{"compound": "Pb2ZrSnO6 (lead zirconium tin oxide)", "space_group": "P4mm", "system": "under an applied pressure of 7.5 GPa", "method": "SevenNet-l3i5 (machine-learned potential)", "mean atomic volume [Å³/atom]": 13.9}
{"compound": "Ga2InBN4", "space_group": "P3m1", "system": "under an applied pressure of 12 GPa", "method": "r2SCAN", "mean atomic volume [Å³/atom]": 10.4}
{"compound": "Ga2In4P5As", "space_group": "Pm", "method": "RPBE", "theoretical smallest direct gap [eV]": 0.458}
{"compound": "Ru4GeSi3", "space_group": "R3", "system": "(11-20) plane strained biaxially by +4.5%", "method": "PET-OMat-S (machine-learned potential)", "mean atomic volume [Å³/atom]": 14.4}
{"compound": "In6PAs2Sb3", "space_group": "P3m1", "method": "PBEsol", "c44 [GPa]": 20.37, "Poisson's ratio νH in the Hill approximation": 0.293, "theoretical Vickers hardness (Hv, empirical model) [GPa]": 3.554, "speed of sound (longitudinal, polycrystalline) [km s⁻¹]": 3.812, "transverse elastic wave velocity in the polycrystal [km s⁻¹]": 2.061, "θD from elastic constants [K]": 218.4}
{"compound": "GeSi2N4", "space_group": "Pm", "method": "HSE06@PBE", "theoretical E_gap [eV]": 5.20}
{"compound": "W4BS", "space_group": "I-4m2", "method": "AM05", "mean atomic volume [Å³/atom]": 14.0}
{"compound": "Nb3Te4 (niobium telluride)", "space_group": "P63/m", "method": "PBEsol", "incompressibility [GPa]": 69, "experimental value": "bulk modulus 70 GPa (synchrotron powder X-ray diffraction in a diamond anvil cell)"}
{"compound": "Y2Sc3N5", "space_group": "C2/m", "system": "+0.75% biaxial strain in the (001) plane", "method": "PBEsol", "mean atomic volume [Å³/atom]": 12.6}
{"compound": "Ti2TaCo6Al3 intermetallic", "space_group": "Pmm2", "system": "(001) plane strained biaxially by +0.5%", "method": "optB86b-vdW", "average DOS within approximately ±0.4 eV of the Fermi level [states/eV per atom]": 0.753, "spin polarization near the Fermi level [%]": -0.14, "highest spin moment of any atom [Bohr magnetons]": 0.201}
{"compound": "GeSb2SeTe3", "system": "isolated sheet", "method": "HSE06@PBE", "remark": "doubtful", "conduction band minimum below the vacuum level [eV]": 3.72}
{"compound": "RbKAl2H8", "space_group": "Cmmm", "method": "PBEsol", "formation energy [eV/atom]": -0.18}